Calculated properties

Within PBE0@PBE, monoclinic ordered Cd0.25Zn0.75O [No. 8] (under biaxial strain of +3.6% in the (001) plane, other dimensions fixed) is found to have a calculated energy band gap of 2.5 eV. When Cd0.25Zn0.75O (alloy, P63mc) is measured, the band gap is 2.46 eV (film, near-band-edge luminescence).

Within PET-OMAD-S (machine-learned potential), A15 Mo3Al ((001) in-plane biaxial strain of -1.2%) is found to have an energy difference ΔE with respect to the unstrained lattice of 7.067 meV atom⁻¹ and a mean in-plane stress σ∥ (positive = tensile) of -6.496 GPa.

Within optB88-vdW, cubic CSi7 [No. 215] is found to have an E_f of 0.2 eV per atom.

CaPbZr2O6 [Amm2] was studied in SevenNet-0 (machine-learned potential), where its E_f equals -2.8 eV per atom.

Na2CuClBr2 [P3m1] was studied in PBE+D3(BJ), where its atomic volume equals 22 A^3/atom.

Within PBEsol, NaSrTa2O6 [Cmmm] is found to have an atomic volume of 13 A^3/atom.

Within PET-OMAD-S (machine-learned potential), rhombohedral VTaC2 [No. 166] (under biaxial strain of +3% in the (10-10) plane, other dimensions fixed) is found to have an energy difference ΔE with respect to the unstrained lattice of 36.15 meV atom⁻¹ and a mean in-plane stress σ∥ (positive = tensile) of 18.39 GPa.

Within LAK, SnSi7C5Ge3 [Pm] (remark: doubtful: it includes the strain energy of another functional's geometry) is found to have an E_f of 0.6 eV per atom.

trigonal GaAlNAs [No. 156] ((0001) in-plane biaxial strain of -2.4%) was studied in LDA (remark: doubtful), where its average electron speed at the Fermi level equals 4.218 10⁵ m/s.

Within LDA, 1T-TiTe2 is found to have an electronic density of states near the Fermi level (within about 0.2 eV) of 0.487 states/eV per atom and an average electron speed at the Fermi level of 4.528 10⁵ m/s.

Within SevenNet-l3i5 (machine-learned potential), monoclinic Os2P2NCl [No. 7] (ε_[010] = -1.5%, uniaxial) is found to have an energy difference ΔE with respect to the unstrained lattice of 1.795 meV atom⁻¹ and a σ_uniaxial (tensile > 0) of -2.084 GPa.

Within GLLB-SC, trigonal ordered Sn0.5Si4.5C [No. 143] ((0001) in-plane biaxial strain of +2%) is found to have a calculated energy band gap of 1.0 eV.